{"formula": "RbLi2F3", "sg": "Pbcn, No. 60", "xc": "r2SCAN", "formation energy [eV per atom]": -3.06}
{"formula": "La2GaAlO6", "sg": "P21/c, No. 14", "xc": "r2SCAN", "formation energy [eV per atom]": -3.29}
{"formula": "CoNbTe2", "sg": "Pmna, No. 53", "xc": "r2SCAN", "formation energy [eV per atom]": -0.37}
{"formula": "SbAsS3", "sg": "P21/c, No. 14", "xc": "r2SCAN", "formation energy [eV per atom]": -0.22}
{"formula": "BaV2F6", "sg": "P63/mmc", "xc": "r2SCAN+U", "formation energy [eV per atom]": -3.31}
{"formula": "Pd2ZnAl", "sg": "P4/mmm", "xc": "r2SCAN", "formation energy [eV per atom]": -0.75}
{"formula": "CsTaS3", "sg": "Cmc21", "xc": "r2SCAN+rVV10", "formation energy [eV per atom]": -1.37}
{"formula": "CaNb3O6", "sg": "P6322, No. 182", "xc": "PBEsol", "formation energy [eV per atom]": -2.75}
{"formula": "Lu2ReOs3", "sg": "P63/mmc, No. 194", "case": "no spin", "xc": "r2SCAN", "formation energy [eV per atom]": -0.40}
{"formula": "sodium barium orthovanadate", "sg": "P3, No. 143", "xc": "r2SCAN+U", "formation energy [eV per atom]": -2.76}
{"formula": "NbMo2Al", "sg": "P42/mmc, No. 131", "xc": "r2SCAN", "formation energy [eV per atom]": -0.26}
{"formula": "lithium scandate", "sg": "I41/amd, No. 141", "xc": "r2SCAN", "formation energy [eV per atom]": -3.26}
{"formula": "Mg5N2TeF2", "sg": "I4/mmm, No. 139", "xc": "r2SCAN+rVV10", "formation energy [eV per atom]": -1.67}
{"formula": "CsPtSn4", "sg": "I4/mcm, No. 140", "xc": "r2SCAN", "formation energy [eV per atom]": -0.31}
{"formula": "lutetium thiophosphate", "sg": "P21/c, No. 14", "xc": "r2SCAN+rVV10", "formation energy [eV per atom]": -1.17}
{"formula": "Mg2Be2ZrN4", "sg": "R-3m, No. 166", "xc": "r2SCAN", "formation energy [eV per atom]": -1.33}
{"formula": "AcRu2As2", "sg": "I4/mmm", "xc": "r2SCAN", "formation energy [eV per atom]": -0.84}
{"formula": "PrRh2B2C", "sg": "I4/mmm", "xc": "r2SCAN+rVV10", "formation energy [eV per atom]": -0.65}
{"formula": "Pb3B4O6F6", "sg": "P1, No. 1", "xc": "PBEsol", "formation energy [eV per atom]": -2.39}
{"formula": "tungsten(VI) oxide", "sg": "P6mm, No. 183", "xc": "HSE06", "formation energy [eV per atom]": -2.11, "measured": "WO3 (monoclinic, P21/c): formation enthalpy -842.7 kJ/mol (298 K)"}
{"formula": "Mn2Pd", "sg": "I4/mmm, No. 139", "xc": "r2SCAN", "formation energy [eV per atom]": -0.34}
{"formula": "dibarium ferrite", "sg": "P21/m, No. 11", "xc": "r2SCAN+U", "formation energy [eV per atom]": -2.28}
{"formula": "BVO", "sg": "P321, No. 150", "xc": "PBE", "formation energy [eV per atom]": -1.88}
{"formula": "Fe2NiIrPt", "sg": "P2/m", "xc": "r2SCAN", "formation energy [eV per atom]": -0.19}
{"formula": "ZrNiB2", "sg": "Pnma, No. 62", "xc": "PBE", "formation energy [eV per atom]": -0.73}
{"formula": "trimolybdenum phosphide", "sg": "I-42m, No. 121", "xc": "r2SCAN", "formation energy [eV per atom]": -0.36}
{"formula": "Pt3Tl4Bi2", "sg": "I4/mcm, No. 140", "xc": "r2SCAN", "formation energy [eV per atom]": -0.10}
{"formula": "Cs3RbO2", "sg": "P-3m1, No. 164", "xc": "r2SCAN+rVV10", "formation energy [eV per atom]": -1.16}
{"formula": "iron(II) fluoride", "sg": "C2/m, No. 12", "xc": "HSE06", "formation energy [eV per atom]": -2.57, "measured": "FeF2 (P42/mnm): formation enthalpy -711.3 kJ/mol (298 K)"}
{"formula": "L21 Ni2MnIn", "xc": "r2SCAN", "formation energy [eV per atom]": -0.21, "measured": "formation enthalpy -97.99 kJ/mol (298 K, direct reaction calorimetry)"}
{"formula": "FrCuNpTe3", "sg": "Cmmm, No. 65", "xc": "r2SCAN+rVV10", "formation energy [eV per atom]": -0.99}
{"formula": "AgMn2FeSe4", "sg": "P-42m, No. 111", "xc": "r2SCAN", "formation energy [eV per atom]": -0.62}